Experiment gives HfO2 (Pbca) a volume of 11.04 Å³/atom (diffraction). Within r2SCAN meta-GGA, OI-hafnium dioxide is found to have an atomic volume of 11.1 Å^3/atom.